GdPd3 in Pm-3m, #221 was studied in rVV10, where its V/N equals 18 Å³/atom. As measured, GdPd3 (Pm-3m) has a volume of 16.98 Å³/atom (diffraction).

Within r2SCAN+U, O7Ti4 in P-1, #2 is found to have a V/N of 11 Å³/atom. In experiments on it, the volume is 10.57 Å³/atom (diffraction).

Within optB88-vdW, Ge3Zr5 in P6_3/mcm, #193 is found to have a V/N of 20 Å³/atom.

orthorhombic PdSe2 was studied in r2SCAN0, where its V/N equals 23 Å³/atom. Experiment gives it a volume of 21.20 Å³/atom (diffraction).

C15 ErPt2 was studied in MS2, where its V/N equals 18 Å³/atom. Experimentally, ErPt2 (Fd-3m) has a volume of 18.11 Å³/atom (diffraction).

Within rev-vdW-DF2, C15 Ir2Lu is found to have a V/N of 17 Å³/atom. As measured, Ir2Lu (Fd-3m) has a volume of 17.30 Å³/atom (diffraction).

Within rVV10, BeBr2 in Ibam is found to have a V/N of 26 Å³/atom. When it is measured, the volume is 26.77 Å³/atom (diffraction).

Within revPBE, D023 Al3Hf is found to have a V/N of 17 Å³/atom.

Within DFT (PBE), FeB-type PtY is found to have a V/N of 22 Å³/atom.

chalcopyrite AgGaSe2 in I-42d, #122 was studied in rVV10, where its V/N equals 26 Å³/atom. When it is measured, the volume is 24.26 Å³/atom (diffraction).

Within DFT (PBE), InNaO2 in R-3m, #166 is found to have a V/N of 13 Å³/atom.

Within r2SCAN+D3, AgCl6Cs2Sb double perovskite is found to have a V/N of 30 Å³/atom. In the lab, it shows a volume of 30.32 Å³/atom (213 K, diffraction).